DFT results

With WC, we obtain for the Ir-Ni compound Ir<sub>3</sub>Ni (P4/mmm, tetragonal) (using the Pt<sub>3</sub>Ni cell parameters) a density of states N(E) averaged over approximately E<sub>F</sub> ± 0.2 eV of 1.296 states/eV per atom and a ⟨v<sub>F</sub>⟩ of 3.656 10⁵ m/s. With HSE06, we obtain for the manganese gallium germanide Mn<sub>5</sub>Ga<sub>2</sub>Ge (I-4m2, tetragonal) (biaxially strained by +1% in the (001) plane) (remark: not the ground state) a magnetic moment per atom of 0.00 μB per atom. With PBEsol+U, we obtain for the nickel tantalum fluoride NiTaF<sub>6</sub> (I4/mmm, tetragonal) a V/N of 17.6 A^3/atom. Calculations on RbMg4P3 (R-3m) with MACE-MPA-0 (machine-learned potential) yield a G<sub>VRH</sub> of 23.69 GPa, a Hill Young's modulus E<sub>H</sub> of 60.49 GPa, a C<sub>11</sub> of 91.25 GPa, a C<sub>12</sub> of 42.35 GPa, a C<sub>13</sub> of 20.41 GPa and a C<sub>33</sub> of 68.18 GPa. Experimentally, MoPt2 (Immm) has a volume of 14.77 Å³/atom (diffraction). Calculations on the Mo-Pt compound MoPt<sub>2</sub> (Immm, orthorhombic) with HSE06 yield a V/N of 14.9 A^3/atom. With TM, we obtain for the Co-Cu-Sn compound Co<sub>3</sub>Cu<sub>3</sub>Sn<sub>2</sub> (Pmmm, orthorhombic) a density of states N(E) averaged over approximately E<sub>F</sub> ± 0.2 eV of 0.769 states/eV per atom, a spin polarization near E<sub>F</sub> of -36.20 % and a largest on-site spin moment of 1.338 μ_B. With HLE17, we obtain for Li<sub>2</sub>BaPH (Cmcm, orthorhombic) a calculated E<sub>g</sub>^dir of 1.667 eV. With LAK, we obtain for CsK3Cl8F4 (I4/mmm) (remark: doubtful: it includes the strain energy of another functional's geometry) an E<sub>form</sub> of -1.60 eV per atom. Calculations on the Ga-Al-Bi compound GaAl<sub>2</sub>Bi<sub>3</sub> (P3m1, trigonal) with r²SCAN yield a C<sub>44</sub> of 19.62 GPa, a ν<sub>H</sub> of 0.267, a polycrystalline longitudinal elastic wave velocity v<sub>l</sub> of 3.438 km/s, a S-wave velocity of the polycrystalline material of 1.939 km/s and a θ<sub>D</sub> from the mean sound velocity of 201.9 K. Calculations on the Ce-Ni-Al-Sn compound CeNiAlSn<sub>3</sub> (Cmcm, orthorhombic) with MACE-MPA-0 (machine-learned potential) (remark: without LO-TO splitting) yield an ω<sub>max</sub>(Γ) of 281 cm^-1. With SevenNet-l3i5 (machine-learned potential), we obtain for the Co-Ni-Cu-Al compound Co<sub>2</sub>NiCu<sub>2</sub>Al<sub>5</sub> (Cm, monoclinic) a lowest zone-centre optic mode frequency (negative when imaginary) of 113.9 cm^-1. With HSE06+D3, we obtain for PN2Cl5 (P1) a calculated E<sub>g</sub>^dir of 4.463 eV. In the lab, CuPS3 (P42/mnm) shows a band gap of 2.2 eV (298 K, UV-vis diffuse reflectance). With GGA-PBEsol, we obtain for CuPS<sub>3</sub> (C2/m, monoclinic) (C2/m-ordered, unlike-pair fraction 43%) a calculated bandgap of 0.00 eV. With GGA-PBEsol, we obtain for the indium gallium aluminum arsenide InGa<sub>3</sub>Al<sub>3</sub>As<sub>7</sub> (R3m, rhombohedral) a calculated bandgap of 0.36 eV. With HSE06, we obtain for the Ta-Ag-Co-Ni compound Ta<sub>2</sub>AgCo<sub>3</sub>Ni<sub>2</sub> (Cmmm, orthorhombic) a lowest zone-centre optic mode frequency (negative when imaginary) of 106.7 cm^-1. With MS2, we obtain for Na<sub>3</sub>LiB<sub>4</sub>C<sub>4</sub> (P-6m2, hexagonal) a V/N of 9.1 A^3/atom.